Computed values

Crystal; Space group; Method; Remark; Result; lab value
NaZr2VF11; C2/m; DFT (r2SCAN); -; "largest atomic magnetic moment 2.24 μ_B; volume magnetization μ0M 0.00 T; min(E_non-FM) − EFM -1 meV per magnetic atom"; -
YbMn₂Sb₂; P3̄m1; DFT (r2SCAN); -; magnetization M 0.00 Bohr magnetons per atom; -
KFeI₄; I4₁/a; r2SCAN+rVV10; -; "crystal density 4.05 g/cc; E_compound − E_competing phases 25 meV per atom; cohesive energy (E_coh) 2.71 eV atom⁻¹"; -
MgAl₂S₄; R3m; DD-r2SCANH; -; theoretical Eg 1.74 eV; MgAl2S4 (Pnma): band gap = 4.33 eV (single crystal, 13 K, optical absorption)
ScMnBe₄; P6₃mc; DFT (r2SCAN); -; "crystal density 3.40 g/cc; E_compound − E_competing phases 34 meV per atom; cohesive energy (E_coh) 3.91 eV atom⁻¹; electronic density of states at the Fermi level N(EF) 0.31 per eV per atom"; -
Ag₃O₂; Immm; DFT (r2SCAN); -; E_f -0.10 eV atom⁻¹; -
SnICl; Pmn2₁; r2SCAN+rVV10; -; E_f -0.86 eV atom⁻¹; -
Se₁₅Br₂Cl₂; C2; hybrid DFT (HSE06); -; theoretical direct band gap 1.63 eV; -
CsFe(CO₃)₂; R3̄; hybrid DFT (HSE06); -; magnetization M 0.00 Bohr magnetons per atom; -
CrO(OH); R3m; r2SCAN+rVV10; -; volume 8.6 Å³ per atom; volume = 8.67 Å³/atom (diffraction)
ScNbCo₂; Fm3̄m; DFT (r2SCAN); -; E_f -0.20 eV atom⁻¹; -
Bi4As4Te3; R-3m; r2SCAN+rVV10; -; "crystal density 7.78 g/cc; E_compound − E_competing phases 81 meV per atom; cohesive energy (E_coh) 2.78 eV atom⁻¹; electronic density of states at the Fermi level N(EF) 0.13 per eV per atom"; -
TlTaOI₄; C2; r2SCAN+rVV10; -; magnetization M 0.00 Bohr magnetons per atom; -
CuAs₂O₆; P3̄1m; DFT (PBEsol); -; theoretical Eg 0.00 eV; -
KSr₂GdTe₄; I4/mmm; r2SCAN+rVV10; -; volume 35.8 Å³ per atom; -
K₂Fe₃Se₄; Ibam; DFT (r2SCAN); -; theoretical Eg 0.54 eV; -
CaCuGa; Pnma; DFT (r2SCAN); -; filled d-band upper edge position -2.60 eV; -
Ba₃ZnAl₂Si₃; P6̄2m; DFT (r2SCAN); -; "crystal density 4.12 g/cc; E_compound − E_competing phases -5 meV per atom; cohesive energy (E_coh) 3.67 eV atom⁻¹; electronic density of states at the Fermi level N(EF) 0.42 per eV per atom"; -
perovskite SmGaO₃; -; DFT (PBE); -; "crystal density 7.58 g/cc; E_compound − E_competing phases 42 meV per atom"; -
CaMgO₂; R3̄m; DFT (r2SCAN); -; ε_elec from r2SCAN 3.38; -
Cd13Sb10; P1; r2SCAN+rVV10; -; "shear elastic modulus 19.7 GPa; elastic modulus 52.1 GPa"; -
YbFe₄Ge₂; P4₂/mnm; DFT (r2SCAN); -; E_f -0.21 eV atom⁻¹; -
Cs₂PtH₆; Fm3̄m; DFT (r2SCAN); -; E_f -0.48 eV atom⁻¹; -
SrHg; Fd3̄m; DFT (r2SCAN); -; E_f -0.33 eV atom⁻¹; -
MnCoPtAl; F-43m; DFT (r2SCAN); -; "largest atomic magnetic moment 3.58 μ_B; volume magnetization μ0M 1.10 T; magnitude of the spin polarisation P at the Fermi energy 74 %; min(E_non-FM) − EFM 187.2 meV per magnetic atom"; -
MgCo₂S₄; Fd3̄m; hybrid DFT (HSE06); -; theoretical Eg 1.93 eV; -
TiSi₂; I4₁/amd; DFT (PBE); -; "crystal density 4.02 g/cc; E_compound − E_competing phases -49 meV per atom; cohesive energy (E_coh) 5.36 eV atom⁻¹; electronic density of states at the Fermi level N(EF) 0.30 per eV per atom"; TiSi2 (orthorhombic, Fddd): density = 3.9 g/cm³
Mg₂Ag; Imma; DFT (r2SCAN); -; "crystal density 4.46 g/cc; E_compound − E_competing phases 33 meV per atom; cohesive energy (E_coh) 2.22 eV atom⁻¹; electronic density of states at the Fermi level N(EF) 0.27 per eV per atom"; -
FeIrO₃; R3c; DFT (r2SCAN); -; "crystal density 9.35 g/cc; E_compound − E_competing phases 145 meV per atom; cohesive energy (E_coh) 5.19 eV atom⁻¹"; -
InIrS; Pmn2₁; DFT (r2SCAN); -; "shear elastic modulus 69 GPa; elastic modulus 175 GPa"; -
Li₄Fe₃F₁₂; P312; r2SCAN+U; the magnetic order is undecided; "largest atomic magnetic moment 4.08 μ_B; volume magnetization μ0M 0.00 T; min(E_non-FM) − EFM -32 meV per magnetic atom"; -
CaGdCoO₄; I4mm; DFT (r2SCAN); -; "largest atomic magnetic moment 6.84 μ_B; volume magnetization μ0M 0.00 T; min(E_non-FM) − EFM -1 meV per magnetic atom"; -